First-principles data

Within HSE06 hybrid DFT, manganese at the copper position in AgAl6Cu (Fm-3m, no. 225) (1 in 4) (remark: doubtful) is found to have a spin polarization around the Fermi energy of -0.29 %. Within HISS, Sn substituting for Hf in HfTa2N (P4/nmm) (1 in 8) is found to have a DOS within ~0.4 eV of EF of 0.460 states/eV per atom. Tantalum at the niobium position (site 1 of 2) in C4HfNb3 (Cmmm, no. 65) (1 in 12) was studied in r2SCAN+D3(BJ), where its DOS within ~0.4 eV of EF equals 0.313 states/eV per atom. Within HSE06 hybrid DFT, silver at the magnesium position in Au2BaCaMg (I-4m2, no. 119) (1 in 5) is found to have a substitution energy E_sub of -0.05 eV. Within r2SCAN+SOC, Ga3NPSb (Cm, no. 8) is found to have a DOS within ~0.2 eV of EF of 0.091 states/eV per atom. Within MS-PBEl, the (110) surface of Ag4Zn2Ga5 (C2/m) (8.7 Å film) is found to have a vacuum work function of 4.10 eV. the half-Heusler PtSbYb(110) surface (11.5 Å film) was studied in PET-OMat-S (machine-learned potential), where its surface energy σ equals 1.09 J m-2. the CuOSSc(100) surface (P4/nmm, no. 129) (7.2 Å film) was studied in r2SCAN meta-GGA (remark: doubtful: the cells may differ in a second way, such as a distortion that only some of them made, so their differences needn't come from the stated change), where its electron affinity (EA) equals 2.31 eV. Within HSE06+D3(BJ), selenium at the sulfur position (site 4 of 4) in PbS2Zn (P3m1, no. 156) (1 in 16) (remark: doubtful: it includes the strain energy of another functional's geometry) is found to have a substitution energy E_sub of 0.01 eV. Gallium at the indium position in HfInMg2 (P4/mmm, no. 123) (1 in 8) was studied in HSE06 hybrid DFT, where its substitution energy E_sub equals -0.16 eV. Gallium at the nickel position in Co2NiPd (P-6m2, no. 187) (25% Ga) was studied in DFT (PBEsol), where its DOS within ~0.4 eV of EF equals 1.067 states/eV per atom, its spin polarization around the Fermi energy equals -60.81 %, its net spin magnetic moment per cell equals 16.77 μ_B and its maximum spin magnetic moment on a single atom equals 1.842 μ_B. Manganese at the copper position in Al2CuNiPt2Ti2 (P-4m2, no. 115) (1 in 4) was studied in HSE06 hybrid DFT, where its substitution energy E_sub equals 0.98 eV. A neutral hafnium vacancy in CHf2Sb (P63/mmc, no. 194) (32-atom cell) was studied in MS0, where its DOS within ~0.4 eV of EF equals 0.427 states/eV per atom. A neutral vanadium antisite on the silver site in Ag2FeO8RbV2 (P-3, no. 147) (42-atom cell) was studied in HSE06 hybrid DFT (remark: not the ground state; doubtful), where its computed largest energy gap near the Fermi level equals 1.186 eV. the hexagonal gadolinium oxysulphide(10-11) surface (11.8 Å film) was studied in HISS, where its computed bandgap energy equals 1.25 eV. In experiments on bulk Gd2O2S (P-3m1), the optical gap is 4.6 eV (roughly, at an unstated temperature). Within r2SCAN meta-GGA, the Fe7Ir(100) surface (I4/mmm, no. 139) (6.0 Å film) is found to have a surface energy σ of 2.54 J m-2. the MoNb(110) surface (Fd-3m, no. 227) (9.0 Å film) was studied in r2SCAN meta-GGA, where its surface energy σ equals 2.64 J m-2. Within DFT (PBEsol), chromium at the zinc position in zinc metagermanate ilmenite (1 in 8) (remark: doubtful: the moment doesn't fit the electron count, so bands are partly filled on this k-mesh) is found to have a net spin magnetic moment per cell of 3.482 μ_B and a maximum spin magnetic moment on a single atom of 2.894 μ_B. Within DFT (PBEsol), silver at the copper position (12-fold site) in Al6Cu7 (R-3m, no. 166) (1 in 28) (remark: doubtful) is found to have a DOS within ~0.4 eV of EF of 0.302 states/eV per atom. Within HSE06 hybrid DFT, K2LaO6At (Fm-3m) (remark: doubtful: the result may have an error that comes from the set-up or the analysis) is found to have a computed largest energy gap near the Fermi level of 4.245 eV. A neutral palladium antisite on the scandium site (next to 8 Pd and 6 Sc) in IrPd3Sc4 (P4/mmm, no. 123) (32-atom cell) was studied in HISS, where its DOS within ~0.4 eV of EF equals 0.402 states/eV per atom. Within r2SCAN+rVV10, CaIrP (P213, no. 198) is found to have a DOS within ~0.4 eV of EF of 0.227 states/eV per atom. the PdPt4Ru(110) surface (P4/mmm, no. 123) (5.8 Å film) was studied in optB88-vdW, where its vacuum work function equals 5.69 eV. Within DFT (PBEsol), the full-Heusler Ru2SiTi(110) surface (10.5 Å film) is found to have a surface energy σ of 2.77 J m-2. A neutral argon interstitial defect in La3Ru2 (R-3c, no. 167) (30-atom cell, La-rich) was studied in r2SCAN+SOC (remark: doubtful: it includes the strain energy of another functional's geometry), where its formation enthalpy equals 1.98 eV. Tungsten at the silicon position in Hf5Si3 (P63/mcm, no. 193) (1 in 12) was studied in HSEsol, where its DOS within ~0.4 eV of EF equals 0.413 states/eV per atom. Within rSCAN, the (11-20) surface of B2PSb (R3m) (10.4 Å film) (remark: doubtful: it includes the strain energy of another functional's geometry) is found to have a surface energy σ of 1.16 J m-2. Within r2SCAN+D3(BJ)+SOC, scandium at the gold position in auricupride (AuCu3) (1 in 8) is found to have a DOS within ~0.4 eV of EF of 0.294 states/eV per atom. Cs2AgAuBr3Cl3 (Fmm2) was studied in r2SCAN meta-GGA, where its average distance between each Br atom and its closest neighbour equals 2.503 angstrom. Gallium at the silicon position (site 3 of 5) in CGe2Si5 (P3m1, no. 156) (20% Ga) was studied in HSEsol, where its DOS within ~0.4 eV of EF equals 0.119 states/eV per atom. Within PET-OMat-S+D3(BJ) (machine-learned potential), the In2SeSn(110) surface (I-42d, no. 122) (4.5 Å film) is found to have a surface energy σ of 0.39 J m-2. The (11-20) surface of NiAs-type AlP (P63/mmc) (8.9 Å film) was studied in HSE06 hybrid DFT, where its DOS within ~0.4 eV of EF equals 0.147 states/eV per atom.